Calculated properties

Formula & Symmetry & System & experimental value & Method & Remark & Volume [Å³/atom] \\
\hline
rock-salt vanadium nitride & - & - & volume 8.77 Å³/atom (diffraction) & LDA & - & 8 \\
Co2 Ni2 Sr3 Zr3 & Cm, No. 8 & - & - & PET-OMat-S (machine-learned potential) & - & 24 \\
germanium-I & - & - & volume 22.63 Å³/atom (298 K, diffraction) & PET-MAD-S 1.6 (machine-learned potential) & - & 23 \\
Li1 O2 V1 & R3m, No. 160 & - & - & CHGNet 0.3.0 (machine-learned potential) & doubtful: it relaxed to a cell whose proportions differ from the given one's by over 8% & 10 \\
Al4 As3 Sb1 & P$\bar{4}$3m, No. 215 & -1.5% uniaxial deformation along [001] & - & PBEsol+D3(BJ) & - & 24 \\
Ag1 Au4 In2 Sn1 & Pmm2, No. 25 & - & - & PET-OMat-S (machine-learned potential) & - & 21 \\
Ba1 Co1 O6 Sn1 W1 & F$\bar{4}$3m, No. 216 & - & - & SevenNet-l3i5 (machine-learned potential) & - & 14 \\
ZrNiSi2 & Pmn21 & - & - & PBE & - & 15 \\
monoclinic hafnium oxide & - & - & volume 11.53 Å³/atom (diffraction) & MACE-MPA-0 (machine-learned potential) & - & 12 \\
Mo1 S4 Ti1 & P2/m, No. 10 & ε$_{biax}$ = +2% in the (001) plane & - & PBE+D3(BJ) & - & 18 \\
Ta2Nb3C5 & R-3m & - & - & PET-MAD-S 1.6 (machine-learned potential) & - & 11 \\
Mg3ZnO4 & Cmmm & - & - & rigid-ion Morse (force field) & - & 9 \\
ZnSn2GeO4 & Cm & - & - & PBE & - & 17 \\
nickel dioxide & Fd$\bar{3}$m, No. 227 & - & - & MACE-MPA-0 (machine-learned potential) & - & 10 \\
TaNb2N3 & Immm & at 4 GPa & - & PBEsol & - & 10 \\
N2 Na4 Re1 S1 & P4/mmm, No. 123 & - & - & PBEsol & - & 17 \\
defect chalcopyrite cadmium gallium telluride & I$\bar{4}$, No. 82 & ε$_{biax}$ = +1.2% in the (001) plane & unstrained CdGa2Te4 (I-4): volume 31.32 Å³/atom (diffraction) & CHGNet 0.3.0 (machine-learned potential) & - & 34 \\
Bi1 Cd3 P1 & Pmm2, No. 25 & - & - & PBEsol & - & 27 \\
O4 Ru1 Ti1 & P$\bar{4}$2$_1$m, No. 113 & - & - & r²SCAN & - & 10 \\
Br3 Cl3 Cs2 Ge2 & P$\bar{4}$m2, No. 115 & - & - & PBE & - & 33 \\
rock-salt calcium sulfide & - & - & volume 23.03 Å³/atom (diffraction) & PBEsol & - & 22 \\
Co1 Cu2 Pt1 & R3m, No. 160 & - & - & SevenNet-l3i5 (machine-learned potential) & - & 13 \\
MgS & R3m & - & MgS (Fm-3m): volume 17.61 Å³/atom (diffraction) & PBE & - & 23 \\
wurtzite boron nitride & - & - & BN (F-43m): volume 5.91 Å³/atom (diffraction) & revPBE & - & 6 \\